formula  symmetry  system  experiment  method  remark  result
MgHOF  Pnma  -  -  MN15-L  -  calculated widest gap near the Fermi level 5.796 eV; calculated gap between filled and empty levels 5.796 eV
cotunnite HfO2  -  silicon substituting for hafnium (SiHf), 1 in 16  undoped HfO2 (amorphous): band gap 5.7 eV (electron energy loss spectroscopy)  TASK  -  calculated widest gap near the Fermi level 4.592 eV; calculated gap between filled and empty levels 4.592 eV
monoclinic In2Ge2O7  -  rhodium substituting for indium (RhIn), 1 in 6  undoped In2Ge2O7 (C2/m): band gap 4.43 eV  PBE0  -  calculated widest gap near the Fermi level 3.578 eV; calculated gap between filled and empty levels 3.578 eV
α-PbO2-type SnO2  -  gold substituting for tin (AuSn), 12.5% Au  SnO2 (Pbcn): band gap 3.74 eV (film, optical transmission)  HSE06  -  calculated widest gap near the Fermi level 1.545 eV; calculated gap between filled and empty levels 1.545 eV; net spin moment of the cell 1 μB; largest spin moment on one atom 0.414 μB
Cs2Na3LiAs2  Pm  -  -  HISS  -  calculated widest gap near the Fermi level 1.120 eV; calculated gap between filled and empty levels 1.120 eV
double perovskite Sr2CaMoO6  -  tantalum substituting for molybdenum (TaMo), 1 in 4  undoped Sr2CaMoO6 (P21/c): band gap 2.7 eV (powder, diffuse reflectance)  r2SCAN+D3(BJ)-ATM  -  calculated widest gap near the Fermi level 2.740 eV; calculated gap between filled and empty levels 0.035 eV
Mg2AgF5  Cmcm, orthorhombic  neutral missing fluorine atom (VF) (site 3 of 3), 48-atom cell  -  HSEsol  -  calculated widest gap near the Fermi level 2.184 eV; calculated gap between filled and empty levels 0.889 eV; net spin moment of the cell 1 μB; largest spin moment on one atom 0.097 μB
cubic SrTiO3  Pm-3m, cubic  iridium substituting for titanium (IrTi), 1 in 8  undoped SrTiO3 (Pm-3m): band gap 3.2 eV (powder, photoelectrochemical photocurrent spectrum)  r2SCAN  -  calculated widest gap near the Fermi level 1.186 eV; calculated gap between filled and empty levels 0.000 eV
NaBa4CuC2O10  I-42m, tetragonal  neutral oxygen interstitial (O_i), 36-atom cell  -  PBEsol  doubtful  calculated widest gap near the Fermi level 2.000 eV
MnHfAs2O8  I-4m2, tetragonal  chlorine substituting for oxygen (ClO) (2-fold site), 1 in 24  -  DD-RSH-CAM  not the ground state  calculated widest gap near the Fermi level 3.281 eV; calculated gap between filled and empty levels 3.281 eV; net spin moment of the cell 14 μB; largest spin moment on one atom 4.579 μB
Zr2N2O  I4/mmm, tetragonal  neutral zirconium interstitial (Zr_i), 25-atom cell  -  HSE06  doubtful: the moment doesn't fit the electron count, so bands are partly filled on this k-mesh  calculated widest gap near the Fermi level 1.786 eV; calculated gap between filled and empty levels 0.000 eV; net spin moment of the cell 1.5 μB; largest spin moment on one atom 0.617 μB
ordered SnS0.5Se1.5  P1, triclinic  tellurium substituting for selenium (TeSe) (site 5 of 6), 1 in 12  -  HSE06+D3(BJ)  -  calculated widest gap near the Fermi level 1.059 eV; calculated gap between filled and empty levels 1.059 eV
In3Al2P3Sb2  Cm, monoclinic  neutral phosphorus on the aluminum site (PAl) (next to 4 Sb), 30-atom cell  -  HSE06  -  calculated widest gap near the Fermi level 0.435 eV; calculated gap between filled and empty levels 0.435 eV
Ga8P2As3Sb3  P3m1  neutral Sb-on-As antisite (site 2 of 3), 48-atom cell  -  r2SCAN0  -  calculated widest gap near the Fermi level 0.793 eV; calculated gap between filled and empty levels 0.793 eV
Na2ScCrSe4  P2/m, monoclinic  -  -  HSEsol  -  calculated widest gap near the Fermi level 1.196 eV; calculated gap between filled and empty levels 1.196 eV; largest spin moment on one atom 3.198 μB
V2O5  C2/m, monoclinic  nitrogen substituting for oxygen (N_O) (3-fold site), 1 in 20  undoped V2O5 (Pmmn): band gap 2.3 eV  r2SCANh  -  calculated widest gap near the Fermi level 2.478 eV; calculated gap between filled and empty levels 2.478 eV; net spin moment of the cell 1 μB; largest spin moment on one atom 0.715 μB
Sr2ZnNSb  P21/m  neutral Sb-on-Zn antisite, 30-atom cell  -  PBEsol0  -  calculated widest gap near the Fermi level 1.066 eV; calculated gap between filled and empty levels 1.066 eV; net spin moment of the cell 1 μB; largest spin moment on one atom 0.163 μB
BiSAt  P2_1/m, monoclinic  neutral copper at an interstitial site (Cu_i), 24-atom cell  -  optB88-vdW  -  calculated widest gap near the Fermi level 1.020 eV; calculated gap between filled and empty levels 0.000 eV
ZnIn2S4  -  Pb substituting for In (4-fold site) in a sheet, 1 in 8  -  HSE12s  -  calculated widest gap near the Fermi level 1.434 eV; calculated gap between filled and empty levels 0.000 eV
wurtzite ZnTe  P63mc  Ge substituting for Zn, 1 in 18  ZnTe (P63mc): band gap 2.3 eV (nanostructure, micro-photoluminescence of single nanowires at room temperature)  r2SCAN+rVV10  -  calculated widest gap near the Fermi level 1.150 eV; calculated gap between filled and empty levels 1.150 eV
rock-salt BaO  -  -  band gap 3.98 eV (NaCl structure, 2 K, direct, at X)  AM05  -  calculated widest gap near the Fermi level 1.925 eV; calculated gap between filled and empty levels 1.925 eV
Zn5SSe2Te2  Cm, monoclinic  -  -  HSE06  -  calculated widest gap near the Fermi level 2.016 eV; calculated gap between filled and empty levels 2.016 eV
Pb3SnSe2Te2  R3m, rhombohedral  -  -  HSE06  -  calculated widest gap near the Fermi level 0.749 eV; calculated gap between filled and empty levels 0.749 eV
MgC2  P42/mnm  Cd substituting for Mg, 1 in 16  -  HSE06  -  calculated widest gap near the Fermi level 3.479 eV; calculated gap between filled and empty levels 3.479 eV